{"compound": "GdAgGe", "space_group": "P6̄2m", "expt.": "volume = 20.92 Å³/atom (diffraction)", "method": "AM05", "V/N [A^3/atom]": 20.4}
{"compound": "MnPd", "space_group": "Pm3̄m", "expt.": "volume = 15.63 Å³/atom (diffraction)", "method": "GGA-PBEsol", "V/N [A^3/atom]": 13.8}
{"compound": "pyrite-type MnTe2", "space_group": "Pa-3", "expt.": "volume = 27.89 Å³/atom (diffraction)", "method": "r2SCAN0", "V/N [A^3/atom]": 28.8}
{"compound": "Zn2PN3", "space_group": "Cmc21", "method": "PBE+D3", "V/N [A^3/atom]": 10.5}
{"compound": "LiI", "space_group": "Fm3̄m", "expt.": "volume = 27.00 Å³/atom (diffraction)", "method": "r2SCAN+D4", "V/N [A^3/atom]": 26.8}
{"compound": "P₂Se₅", "space_group": "P2₁/c", "expt.": "volume = 26.97 Å³/atom (295 K, diffraction)", "method": "LAK", "V/N [A^3/atom]": 30.1}
{"compound": "gamma-CuI", "space_group": "F4̄3m", "expt.": "volume = 27.74 Å³/atom (diffraction)", "method": "GGA-PBEsol", "V/N [A^3/atom]": 26.2}
{"compound": "K₂FeGe₃Se₈", "space_group": "P2₁", "expt.": "volume = 28.22 Å³/atom (153 K, diffraction)", "method": "LAK", "V/N [A^3/atom]": 30.4}
{"compound": "AgSbO3", "space_group": "Fd-3m", "expt.": "volume = 13.44 Å³/atom (298 K, diffraction)", "method": "r²SCAN", "V/N [A^3/atom]": 13.5}
{"compound": "Pt₂Al₃", "space_group": "P3̄m1", "method": "r²SCAN", "V/N [A^3/atom]": 15.9}
{"compound": "YAlO3", "space_group": "Pnma", "expt.": "YAlO3 (P63/mmc): volume = 12.34 Å³/atom (diffraction)", "method": "r2SCAN, at 300 K with vibrations", "V/N [A^3/atom]": 10.3}
{"compound": "La₅Ge₃", "space_group": "P6₃/mcm", "method": "rev-vdW-DF2", "V/N [A^3/atom]": 29.8}
{"compound": "Ga₄SnSe₇", "space_group": "Pc", "expt.": "volume = 26.25 Å³/atom (293 K, diffraction)", "method": "r2SCAN+D4", "V/N [A^3/atom]": 26.5}
{"compound": "Ba₃MgTa₂O₉", "space_group": "P3̄m1", "expt.": "volume = 13.65 Å³/atom (diffraction)", "method": "optB88-vdW", "V/N [A^3/atom]": 13.8}
{"compound": "alpha-Li₃N", "expt.": "volume = 11.36 Å³/atom (diffraction)", "method": "HSE06+D3", "V/N [A^3/atom]": 10.0}
{"compound": "ThRh₃", "space_group": "Pm3̄m", "expt.": "volume = 18.17 Å³/atom (diffraction)", "method": "HSEsol", "V/N [A^3/atom]": 16.6}
{"compound": "BaSn₂S₅", "space_group": "Pccn", "expt.": "volume = 25.21 Å³/atom (293 K, diffraction)", "method": "r2SCANh", "V/N [A^3/atom]": 25.9}
{"compound": "alpha-WB", "space_group": "I4₁/amd", "expt.": "volume = 10.27 Å³/atom (diffraction)", "method": "BLYP", "V/N [A^3/atom]": 10.8}
{"compound": "orthorhombic LaFeO₃", "space_group": "Pnma", "expt.": "volume = 12.14 Å³/atom (275 K, diffraction)", "method": "BEEF-vdW", "V/N [A^3/atom]": 12.6}
{"compound": "γ-tungsten oxide (W₁₈O₄₉)", "expt.": "volume = 13.16 Å³/atom (diffraction)", "method": "r2SCAN+D4", "V/N [A^3/atom]": 13.1}
{"compound": "SrGa2O4", "space_group": "P21/c", "expt.": "volume = 14.42 Å³/atom (diffraction)", "method": "LDA", "V/N [A^3/atom]": 13.7}
{"compound": "LuSi", "space_group": "Cmcm", "method": "r2SCANh", "V/N [A^3/atom]": 19.9}
{"compound": "LiNiPO4", "space_group": "Pnma", "expt.": "volume = 9.81 Å³/atom (diffraction)", "method": "BEEF-vdW", "V/N [A^3/atom]": 10.2}
{"compound": "scheelite-type CaMoO4", "space_group": "I41/a", "expt.": "volume = 12.99 Å³/atom (298 K, diffraction)", "method": "PBE+D3", "V/N [A^3/atom]": 13.1}
{"compound": "antifluorite Li₂S", "space_group": "Fm3̄m", "expt.": "volume = 15.62 Å³/atom (diffraction)", "method": "HSE06+D3", "V/N [A^3/atom]": 14.1}
{"compound": "zircon DyVO₄", "expt.": "volume = 13.42 Å³/atom (diffraction)", "method": "HSEsol", "V/N [A^3/atom]": 12.9}
{"compound": "inverse spinel MgFe₂O₄", "space_group": "Imma", "expt.": "MgFe2O4 (P4122): volume = 9.98 Å³/atom (diffraction)", "method": "HSE06", "V/N [A^3/atom]": 10.4}
{"compound": "scheelite-type ZrGeO₄", "expt.": "volume = 10.41 Å³/atom (diffraction)", "method": "HSE06+D3", "V/N [A^3/atom]": 10.2}
{"compound": "Nb₂SnC MAX phase", "method": "AM05", "V/N [A^3/atom]": 15.5}
{"compound": "B2 YAu", "expt.": "volume = 22.54 Å³/atom (diffraction)", "method": "HSE06+D3", "V/N [A^3/atom]": 21.9}
{"compound": "face-centered cubic Pb", "expt.": "volume = 30.33 Å³/atom (diffraction)", "method": "AM05", "V/N [A^3/atom]": 30.2}
{"compound": "rock-salt LiBr", "space_group": "Fm-3m", "expt.": "volume = 20.81 Å³/atom (diffraction)", "method": "optB88-vdW", "V/N [A^3/atom]": 20.5}